Simulation summary

crystal  symmetry  case  method  remark  result  measured
rock-salt BaS  Fm-3m  +1% biaxial strain in the (001) plane  WC  -  computed band gap 2.19 eV  unstrained BaS (rock salt, Fm-3m): band gap 3.78 eV (indirect)
In4P3Cl3  P-1  +1% biaxial strain in the (001) plane  PBE+D3(BJ)  -  volume 24.9 Å³ per atom  -
CuAu-ordered AgInSe2  P-4m2  +1.5% biaxial strain in the (110) plane  LDA  -  energy relative to the unstrained cell 1.404 meV/atom; mean in-plane stress, positive in tension 0.601 GPa  -
monoclinic WHf2MoS5Se3  No. 6  -  rev-vdW-DF2  -  density of states within about 0.4 eV of the Fermi level 0.540 states/eV per atom  -
trigonal Sc2CCl2  No. 164  fixed Ti2CCl2 cell  rVV10  -  computed band gap 0.42 eV  -
trigonal NbWS3Se  No. 156  (0001)-plane biaxial strain: -0.8%  PBE+D3(BJ)  -  density of states within about 0.2 eV of the Fermi level 0.445 states/eV per atom  -
trigonal zinc germanium dinitride  No. 156  -  WC  doubtful: it includes the strain energy of another functional's geometry  energy of formation -0.09 eV per atom  -
orthorhombic HfTiN2 (hafnium titanium nitride)  No. 59  (001)-plane biaxial strain: -1.5%  PBEsol  -  density of states within about 0.2 eV of the Fermi level 0.343 states/eV per atom; energy relative to the unstrained cell 9.003 meV/atom; mean in-plane stress, positive in tension -9.191 GPa  -
Mn3Ir  P63/mmc  -  MACE-MPA-0 (machine-learned potential)  -  volume 11.8 Å³ per atom  -
cubic potassium zinc trifluoride  -  -  HSE06@PBE  -  computed band gap 6.32 eV  -
AgGa2S4  I4/mmm  -  PBE  -  density 3.957 g/cm³; lattice constant a 4.883 Å  -
orthorhombic W3VS8 (tungsten vanadium sulfide)  No. 25  [001]–[100] shear strain: +3.6%  LDA  -  density of states within about 0.4 eV of the Fermi level 0.238 states/eV per atom  -
monoclinic BaFeRhGe9 (barium iron rhodium germanide)  No. 15  -  PBE  -  energy of formation -0.19 eV per atom  -
hexagonal boron nitride  No. 187  (0001)-plane biaxial strain: -1%  GW (G0W0@PBEsol)  -  computed band gap 6.03 eV  unstrained BN (P-6m2): optical gap 6.04 eV (deep-UV cryogenic micro-photoluminescence of the exciton)
rhombohedral Cd2SeTe  No. 166  fixed Sn2SeTe cell  PBE  -  lowest optical phonon at the zone centre (negative if imaginary) -73.54 cm⁻¹  -
monoclinic HfCr2P12 (hafnium chromium phosphide)  No. 15  -  PBE  -  lattice constant a 16.43 Å; lattice constant b 5.943 Å; lattice constant c 10.88 Å; β of the conventional cell 115.4 °  -